We ran LAK on VTiB2 (Pmc21) (1:1 superlattice) (remark: doubtful: it includes the strain energy of another functional's geometry) and found that its energy of formation is -0.88 eV/atom. When Zn3Cd3SeSTe4 (Pm) (1:1 superlattice) is calculated with DFT (LDA) (remark: doubtful: it includes the strain energy of another functional's geometry), the energy of formation is -0.41 eV/atom. When ordered Sc3Hf0.5Zr0.5 (P-1) (2:2 superlattice) is calculated with DFT-r2SCAN, the energy of formation is 0.00 eV/atom. When Sn2In4AgLiSr2 (Amm2) (1:1 superlattice) is calculated with DFT-PBEsol, the energy of formation is -0.42 eV/atom. When La2Ir2AlGa2 (Cm) is calculated with DFT-PBEsol, the energy of formation is -0.73 eV/atom. When Ni2Co2PtHf (Imm2) (3:3 superlattice) is calculated with SevenNet-0 (machine-learned potential), the energy of formation is -0.48 eV/atom. In the lab, GeSe2 (phase not stated) shows a formation enthalpy of -90 kJ/mol (298 K). When GeSe2 (I-42d) is calculated with DFT-r2SCAN, the energy of formation is -0.31 eV/atom. When ordered ZrCuSi0.5Ge0.5P (P-4m2) (1:1 superlattice) is calculated with DFT-HSE06 (remark: doubtful: it includes the strain energy of another functional's geometry), the energy of formation is -0.80 eV/atom. When delafossite ScAgO2 is calculated with RPA@r2SCAN, the energy of formation is -2.49 eV/atom. When ScSbIn2O6 (R3) (2 + 2 superlattice) is calculated with vdW-DF-cx, the energy of formation is -2.14 eV/atom. When ordered TaMo0.5W0.5N (P21/m) (2:2 superlattice) is calculated with PET-OMat-S (machine-learned potential), the energy of formation is -0.75 eV/atom. We ran DFT-PBEsol on FrCdAs (P-6m2) and found that its energy of formation is -0.33 eV/atom. Measurements on ZnSiAs2 (I-42d) find a formation enthalpy of -92.9 kJ/mol. When chalcopyrite ZnSiAs2 is calculated with DFT-PBEsol, the energy of formation is -0.17 eV/atom. In the lab, Co2TiSi (Fm-3m) shows a formation enthalpy of -245 kJ/mol (give or take 0.018, at 298 K, by direct synthesis calorimetry). We ran PET-OMat-S (machine-learned potential) on full-Heusler Co2TiSi and found that its energy of formation is -0.68 eV/atom. When ordered ZrTe0.25S0.25Se1.5 (Pm) is calculated with rev-vdW-DF2, the energy of formation is -1.34 eV/atom. When Ir4PdV (C2/m) is calculated with MACE-MPA-0 (machine-learned potential), the energy of formation is -0.17 eV/atom. When GaZnTi (P63/mmc) is calculated with PET-MAD-S 1.6 (machine-learned potential), the energy of formation is -0.38 eV/atom. We ran DFT-PBEsol on BiInAs2 (R3m) and found that its energy of formation is 0.04 eV/atom. When ordered Sc3Si0.5Ge0.5S2 (Pmmn) (2:2 superlattice) is calculated with DFT-HSE06, the energy of formation is -1.70 eV/atom. We ran DFT-HSE06 on ordered ZnGa0.5Al0.5 (C2/m) and found that its energy of formation is 0.04 eV/atom. When RuB2 (Pmmn) is calculated with DFT-PBEsol, the energy of formation is -0.32 eV/atom. We ran PET-OMat-S (machine-learned potential) on Mn2CoIrPt4 (P4/mmm) (1 + 1 superlattice) and found that its energy of formation is -0.24 eV/atom. When BaHI (P4/nmm) is calculated with PET-MAD-S 1.6 (machine-learned potential), the energy of formation is -1.53 eV/atom. When Al2Ir (Fm-3m) is calculated with DFT-r2SCAN, the energy of formation is -0.80 eV/atom.